First-principles data

Formula, Symmetry, Case, Theory, Remark, Result, lab value
Hg₆S₇Zn, "I4̄m2, tetragonal", -, r2SCAN meta-GGA, doubtful: it includes the strain energy of another functional's geometry, energy of formation -0.28 eV per atom, -
BiFeO₂S, "P4mm, tetragonal", -, PET-OMat-S (machine-learned potential), -, volume 16.9 Å³ per atom, -
ordered Sc₀.₂₅In₀.₇₅N, "Pm3̄m, cubic", "biaxial ε∥ = -4.5%, (001) plane", DFT (PBEsol), -, lowest optical phonon at the zone centre (negative if imaginary) -123.9 cm⁻¹, -
wolfram, -, -, DFT (PBE), -, volume 16.1 Å³ per atom, "volume = 15.85 Å³/atom (298 K, diffraction)"
Ge4C, C2/m, -, GFN1-xTB (tight binding), without LO-TO splitting, top optical phonon 511 cm⁻¹, -
AlLiNbO₆Sc, "Pm, monoclinic", -, MACE-MPA-0+D3(BJ) (machine-learned potential), -, lowest optical phonon at the zone centre (negative if imaginary) 70.09 cm⁻¹, -
Co₃Na₇O₁₂V₂, "C2, monoclinic", -, PBE+U, -, net moment 0.08 μB per atom, -
CCuNO, "R3m, rhombohedral", -, MACE-MPA-0 (machine-learned potential), -, lowest optical phonon at the zone centre (negative if imaginary) -149.5 cm⁻¹, -